Calculated properties

[PBE+D3] Mg4Nb2O9 in P-3c1: V/N = 10.8 Å³ per atom; vs experimental value: volume = 10.79 Å³/atom (diffraction)
[r2SCAN+D4] CoNb2O6 in Pbcn: V/N = 11.2 Å³ per atom; vs experimental value: volume = 11.32 Å³/atom (diffraction)
[revTPSS] LaIn3 in Pm-3m: V/N = 26.0 Å³ per atom
[LAK] face-centered cubic iridium: V/N = 14.6 Å³ per atom; vs experimental value: volume = 14.15 Å³/atom (diffraction)
[AM05] hexagonal La₅Ge₃ (lanthanum germanide) in P6₃/mcm: V/N = 29.2 Å³ per atom
[r2SCAN0] monoclinic Hg₂SO₄ (dimercury sulfate) in P2/c: V/N = 16.7 Å³ per atom; vs experimental value: volume = 16.59 Å³/atom (295 K, diffraction)
[rVV10] α-sodium vanadium trioxide: V/N = 14.0 Å³ per atom; vs experimental value: NaVO3 (Cc): volume = 13.74 Å³/atom (diffraction)
[DFT-HSE06] wolframite indium orthotantalate: V/N = 12.1 Å³ per atom; vs experimental value: volume = 11.98 Å³/atom (diffraction)
[DFT-r2SCAN] triclinic Rb₂In₂(Te₄O₁₀)(TeO₃)₂ in P1̄: V/N = 17.8 Å³ per atom; vs experimental value: volume = 17.27 Å³/atom (298 K, diffraction)
[DFT-r2SCAN] alpha-P4S3 in Pnma: V/N = 27.0 Å³ per atom; vs experimental value: volume = 24.29 Å³/atom (diffraction)
[BLYP] tetragonal CsAuI₃ perovskite: V/N = 52.0 Å³ per atom; vs experimental value: volume = 41.49 Å³/atom (297 K, diffraction)
[DFT-r2SCAN] alpha-tungsten(VI) chloride: V/N = 27.6 Å³ per atom; vs experimental value: volume = 25.50 Å³/atom (diffraction)
[BEEF-vdW] monoclinic tungstia in P2₁/c: V/N = 14.2 Å³ per atom; vs experimental value: volume = 13.24 Å³/atom (diffraction)
[optB88-vdW] face-centered cubic platinum: V/N = 15.7 Å³ per atom; vs experimental value: volume = 15.08 Å³/atom (diffraction)
[DFT-r2SCAN] mixed-valence perovskite CsAuBr₃: V/N = 34.9 Å³ per atom
[optB86b-vdW] tetragonal intermetallic ZrAu₂ in I4/mmm: V/N = 18.6 Å³ per atom
[revPBE] baghdadite (Ca₃ZrSi₂O₉): V/N = 13.8 Å³ per atom; vs experimental value: volume = 13.05 Å³/atom (diffraction)
[revTPSS] chalcopyrite ZnGeAs2 in I-42d: V/N = 22.6 Å³ per atom; vs experimental value: volume = 22.40 Å³/atom (diffraction)
[revPBE+D3] monoclinic Rb₃Ta₂AsS₁₁ in Cc: V/N = 25.2 Å³ per atom; vs experimental value: volume = 25.67 Å³/atom (100 K, diffraction)
[DFT-r2SCAN] C15 GdFe₂ in Fd3̄m: V/N = 16.8 Å³ per atom
[RPBE] cubic boron monophosphide: V/N = 12.0 Å³ per atom; vs experimental value: volume = 11.77 Å³/atom (diffraction)
[DFT (LDA)] B2 CoAl in Pm-3m: V/N = 10.9 Å³ per atom
[DFT-r2SCAN] BaSnS2 in P21/c: V/N = 29.9 Å³ per atom; vs experimental value: volume = 28.57 Å³/atom (diffraction)
[revPBE+D3] orthorhombic YAlO₃ (yttrium monoaluminate) in Pnma: V/N = 10.2 Å³ per atom; vs experimental value: YAlO3 (P63/mmc): volume = 12.34 Å³/atom (diffraction)
[RPBE] B2 YMg in Pm3̄m: V/N = 28.5 Å³ per atom; vs experimental value: volume = 27.20 Å³/atom (diffraction)
[r2SCAN+D4] Ca(OH)2 in P-3m1: V/N = 10.6 Å³ per atom; vs experimental value: volume = 11.04 Å³/atom (diffraction)
[LAK] monoclinic Na₂CdSnS₄ (sodium cadmium tin sulfide) in C2: V/N = 27.2 Å³ per atom
[DFT-HSE06] Nd2Te3 in Pnma: V/N = 32.6 Å³ per atom; vs experimental value: volume = 31.72 Å³/atom (153 K, diffraction)
[DFT-PBEsol] monoclinic Nb₃Se₅Cl₇ in P2₁/m: V/N = 25.9 Å³ per atom; vs experimental value: volume = 24.81 Å³/atom (diffraction)
[HSEsol] hexagonal Ti₂CS in P6₃/mmc: V/N = 11.9 Å³ per atom; vs experimental value: volume = 12.49 Å³/atom (diffraction)
[vdW-DF-cx] rock-salt lanthanum monoantimonide in Fm3̄m: V/N = 33.8 Å³ per atom; vs experimental value: volume = 34.17 Å³/atom (diffraction)
[vdW-DF-cx] spinel manganese thiochromite in Fd3̄m: V/N = 17.5 Å³ per atom; vs experimental value: volume = 18.45 Å³/atom (diffraction)